{"formula": "Na4MgSi2Se6", "sg": "C2, #5", "case": "-1% uniaxial strain along [100]", "xc": "HSE06", "calculated direct gap Eg,dir [eV]": 3.808, "elastic strain energy [meV per atom]": 0.539, "σ (uniaxial, tension positive) [GPa]": -0.592, "measured": "unstrained Na4MgSi2Se6 (monoclinic, C2): band gap 2.85 eV"}
{"formula": "Hf2RuNiBi2", "sg": "I-42d, #122", "xc": "LC-ωPBE", "calculated direct gap Eg,dir [eV]": 4.726, "G_VRH [GPa]": 84.19, "polycrystalline Young's modulus (Hill) [GPa]": 215.0, "second-order elastic constant C11 [GPa]": 279.0, "second-order elastic constant C12 [GPa]": 101.5, "second-order elastic constant C13 [GPa]": 102.6}
{"formula": "LiNbOsSn", "sg": "F-43m, #216", "xc": "HSE06", "calculated direct gap Eg,dir [eV]": 1.945, "orientationally averaged effective hole mass (harmonic average) [m_0]": 0.449}
{"formula": "MgC2", "sg": "P42/mnm, #136", "case": "+0.8% biaxial strain in the (001) plane", "xc": "MGGAC", "calculated direct gap Eg,dir [eV]": 3.605}
{"formula": "BaSr3O8", "sg": "Fmmm", "case": "-3% uniaxial strain along [001], other dimensions held", "xc": "RS-DDH", "calculated direct gap Eg,dir [eV]": 5.359}
{"formula": "TlAuCdS2", "sg": "P2/c", "xc": "GW (G0W0 from r2SCAN)", "calculated direct gap Eg,dir [eV]": 2.166}
{"formula": "RbCuSi2", "sg": "P42/mmc, #131", "xc": "HSE06", "calculated direct gap Eg,dir [eV]": 1.278}
{"formula": "AlGa3Se4Te2", "sg": "Cm, #8", "xc": "HSE06", "calculated direct gap Eg,dir [eV]": 1.821}
{"formula": "PdS2O5", "sg": "C2/c, #15", "case": "+2.4% biaxial strain in the (010) plane, other dimensions held", "xc": "r2SCANh", "calculated direct gap Eg,dir [eV]": 2.058}
{"formula": "BaGa2Se2Te2", "sg": "Cccm, #66", "xc": "HISS", "calculated direct gap Eg,dir [eV]": 2.246, "orientationally averaged effective hole mass (harmonic average) [m_0]": 0.621, "G_VRH [GPa]": 15.53, "polycrystalline Young's modulus (Hill) [GPa]": 39.04, "ν (Hill average)": 0.257, "speed of sound (longitudinal, polycrystalline) [km/s]": 3.078}
{"formula": "Ta2O5", "sg": "Cmmm, #65", "case": "+5.4% shear strain between [001] and [100]", "xc": "PBEsol", "calculated direct gap Eg,dir [eV]": 2.635, "measured": "unstrained Ta2O5 (Amm2): band gap 4.0 eV (powder, diffuse reflectance)"}
{"formula": "Mg3BN3", "sg": "P4/mmm, #123", "case": "-2% biaxial strain in the (001) plane", "xc": "HSE06", "calculated direct gap Eg,dir [eV]": 1.775, "median optical transition energy [eV]": 9.248, "elastic strain energy [meV per atom]": 8.681, "⟨σ∥⟩ (tension positive) [GPa]": -6.647}